First-principles data

Crystal & Symmetry & System & experiment & Functional & Remark & Highest zone-center phonon [cm⁻¹] \\
\hline
CrTe$_{2}$ & - & freestanding sheet & - & PET-OMat-S (machine-learned potential) & without LO-TO splitting & 228 \\
CsCuF4 & P4/mmm & - & - & SevenNet-0 (machine-learned potential) & without LO-TO splitting & 506 \\
tetragonal Fe$_{4}$Al & I4/m, no. 87 & - & - & PET-OMat-S (machine-learned potential) & without LO-TO splitting & 341 \\
cubic PdAgZnGa & F$\bar{4}$3m, no. 216 & - & - & GGA-PBEsol & without LO-TO splitting & 164 \\
orthorhombic Fe$_{7}$Pt & Pmmm, no. 47 & - & - & EAM (force field) & without LO-TO splitting & 322 \\
monoclinic Ti$_{2}$RhNi$_{8}$ & C2/m, no. 12 & - & - & GGA-PBEsol & without LO-TO splitting & 279 \\
triclinic C$_{4}$H$_{10}$O & P1, no. 1 & at 1.5 GPa & - & HSE06+D3(BJ) & doubtful: the cell isn't fully relaxed; without LO-TO splitting & 3488 \\
tetragonal LiSbO$_{2}$ & P4/nmm, no. 129 & - & - & MACE-MPA-0+D3(BJ) (machine-learned potential) & without LO-TO splitting & 760 \\
CsNa2SbSe4 & I-42m & - & - & GGA-PBEsol & without LO-TO splitting & 250 \\
monoclinic Mg$_{3}$SnSi$_{2}$O$_{8}$ & C2/m, no. 12 & - & - & SevenNet-l3i5 (machine-learned potential) & without LO-TO splitting & 890 \\
rhombohedral LuCuO$_{2}$ & R$\bar{3}$m, no. 166 & - & - & MACE-MPA-0 (machine-learned potential) & without LO-TO splitting & 624 \\
BaAg2Ga & R-3m & - & - & PET-OMAD-S (machine-learned potential) & without LO-TO splitting & 162 \\
tetragonal Cu$_{2}$ZnCl$_{4}$ & I$\bar{4}$2m, no. 121 & - & - & GFN1-xTB (tight binding) & without LO-TO splitting & 260 \\
trigonal Zr$_{7}$W$_{6}$O$_{30}$ & P3, no. 143 & on the lattice of Ti7W6O30 & - & r²SCAN & without LO-TO splitting & 969 \\
orthorhombic Ge$_{2}$N$_{2}$O & Imm2, no. 44 & +1% biaxial strain in the (100) plane & - & GGA-PBEsol & without LO-TO splitting & 872 \\
3R-CuInO$_{2}$ & - & -1.5% uniaxial strain along [1-100] & unstrained CuInO2 (3-layer polytype, R-3m): highest zone-centre phonon 678 cm⁻¹ (powder, Raman) & r²SCAN & without LO-TO splitting & 672 \\